First-principles data

According to r2SCAN, Sc2InGaO6 (space group R3) (+1.5% uniaxial strain along [11-20]) has a V/N of 11.6 Å^3/atom. At the GFN1-xTB (tight binding) level, Pb₇SnSe₄Te₄ (space group Pm) (-1.6% biaxial strain in the (010) plane) shows a V/N of 26.8 Å^3/atom. At the revTPSS level, Ag₃P₁₁ (space group Cm) (at 1.5 GPa) shows a V/N of 19.8 Å^3/atom. Experimentally, Ag3P11 (Cm) at ambient pressure has a volume of 20.31 Å³/atom (diffraction). At the PBEsol level, Y3O (space group P6322) shows a V/N of 22.4 Å^3/atom.